- cubic TiN (titanium nitride) (No. 216): revPBE atomic volume 12.3 Å³/atom [measured: TiN (Fm-3m): volume 9.49 Å³/atom (diffraction)]
- Bi2RuFeO6 (R3), +1.5% uniaxial strain along [0001]: SevenNet-l3i5 (machine-learned potential) atomic volume 12.9 Å³/atom
- InMn2AlSn2 (P4mm), spins ferromagnetic: DFT (LDA) atomic volume 18.1 Å³/atom
- orthorhombic In₄SbBi₃ (No. 38), -1.6% [010] uniaxial strain: SevenNet-l3i5 (machine-learned potential) atomic volume 31.0 Å³/atom
- C36 TiCo₂, +1% [0001] uniaxial strain: SevenNet-l3i5 (machine-learned potential) atomic volume 12.3 Å³/atom [measured: unstrained TiCo2 (Fd-3m): volume 12.55 Å³/atom (diffraction)]
- hexagonal LaNi₄Cu (No. 187): DFT (r2SCAN) atomic volume 14.2 Å³/atom
- monoclinic HfNbV₂O₈ (No. 12), +1.2% isotropic strain within the (100) plane: DFT-PBE atomic volume 11.4 Å³/atom
- rhombohedral SnSi₄C₅ (No. 160), +0.75% isotropic strain within the (10-10) plane: GFN1-xTB (tight binding) atomic volume 11.8 Å³/atom